Calculated properties

We ran GGA-PBE on the (001) surface plane of silicon-I (film thickness: 13.7 Å, termination: H) and found that its electron affinity is 3.9 eV.
When an ultrathin sheet of SSe₅Sn₃ in No. 146 (1 ML) is calculated with DFT-LDA, the hole mass (harmonic mean over directions) is 0.377 m_e.
We ran PBE+D3 on an ultrathin sheet of alpha-tin monoxide (1 ML) and found that its ionization potential is 5.4 eV. As measured, SnO (P4/nmm) has an ionisation energy of 4.65 eV (film, p-type, measured in air, photoelectron spectroscopy in air).
When an ultrathin sheet of ordered W₀.₅Mo₀.₅S₀.₅Se₁.₅ in No. 31 (1 ML) is calculated with DFT-LDA, the hole mass (harmonic mean over directions) is 0.554 m_e.
We ran PBE+D3(BJ) on Hf₃S₄Se₂ in No. 12 and found that its hole mass (harmonic mean over directions) is 0.273 m_e, its shear modulus (Hill average) is 27.29 GPa and its Young's modulus (Hill average) is 65.93 GPa.
We ran HSE03 on an ultrathin sheet of BiBr₃ (bismuth bromide) in No. 162 (1 ML) and found that its calculated smallest direct gap is 3.725 eV.
When ordered Hg₀.₅Zn₀.₅Se₀.₅Te₀.₅ in No. 156 is calculated with GGA-PBEsol, the bulk modulus is 48 GPa.
We ran RPBE on Si₆VW₂ in No. 69 and found that its density of states within about 0.2 eV of the Fermi level is 0.322 states/eV per atom.
We ran GGA-PBEsol on the (110) surface plane of CsCl-type AlIr (14.8-Å-thick slab) and found that its surface energy is 2.0 J/m².
We ran GGA-PBE on a neutral Li-on-Ru antisite in LiRuSn4 in I4/mcm (24-atom cell, from the pure elements) and found that its defect formation energy is 0.7 eV.
When Bi substituting for S in Au3TaS2Te2 in Cmm2 (under -0.8% of biaxial strain in the (010) plane (on the ordered crystal's own axes), 25% Bi) is calculated with DFT-LDA, the lattice constant a is 8.106 Å, the lattice constant b is 8.768 Å, the lattice constant c is 5.881 Å, the mean distance from the doped site to its 4 nearest neighbours is 2.780 Å and the change in volume per atom is 0.208 %.
We ran PBE0@PBE on Oᵢ (q = 0) in ordered Mg₀.₈₇₅Zn₀.₁₂₅O in No. 12 (32-site supercell) and found that its calculated widest gap near the Fermi level is 6.065 eV and its calculated gap between filled and empty levels is 6.065 eV.
We ran GGA-PBE on N₃NbTi₂ in No. 139 and found that its density of states within about 0.2 eV of the Fermi level is 0.424 states/eV per atom.
We ran r²SCAN on a (001)-oriented slab of Ag (silver) (approximately 10 Å thick, with Ti on the outermost Ag sites) and found that its density of states within about 0.2 eV of the Fermi level is 0.589 states/eV per atom, its spin polarisation near the Fermi level is 41.58 % and its largest spin moment on one atom is 1.507 μB.
When GeLaSi in No. 119 is calculated with GGA-PBE, the elastic constant C33 is 101.2 GPa and the elastic constant C44 is 20.39 GPa.
We ran PBEsol+D3 on the (100) surface plane of AsGa₃P₂ in No. 44 (5.8-Å-thick slab) (remark: doubtful: it includes the strain energy of another functional's geometry) and found that its surface energy is 1.1 J/m².
We ran GGA-PBEsol on the (100) surface of Ga4AlBi5 in Imm2 (4.5 Å film) and found that its surface energy is 0.4 J/m².
We ran r²SCAN on Al₃As₄In₃PSb in No. 8 and found that its volume is 26 Å³ per atom.
When Hf₂IrSi₈Ti₅ in No. 6 is calculated with r2SCAN+SOC, the density of states within about 0.4 eV of the Fermi level is 0.440 states/eV per atom.
We ran GGA-PBE on V_O (q = 0) (next to 1 Ge) in ordered ZrGe₀.₅Si₀.₅O₄ in No. 82 (24-site supercell) and found that its largest shift of a host atom is 0.366 Å.
We ran DFT-LDA on the (110) surface of Nb in Im-3m (4.7 Å film) and found that its work function is 4.7 eV. As measured, it has a work function of 4.63 eV ((110) face).
We ran PBE+D3 on an ultrathin sheet of CuO₂Sn in No. 99 (1 ML) (remark: doubtful) and found that its density of states within about 0.2 eV of the Fermi level is 0.282 states/eV per atom.
We ran GGA-PBEsol on the (101̄0) surface plane of F₆InSc in No. 148 (8.1-Å-thick slab) (remark: doubtful: the cells may differ in a second way, such as a distortion that only some of them made, so their differences needn't come from the stated change) and found that its electron affinity is 5.2 eV.
When the (001) surface of PdNi in C2/m (17.3 Å film) is calculated with r²SCAN, the density of states within about 0.2 eV of the Fermi level is 0.969 states/eV per atom, the spin polarisation near the Fermi level is -73.20 % and the largest spin moment on one atom is 1.019 μB.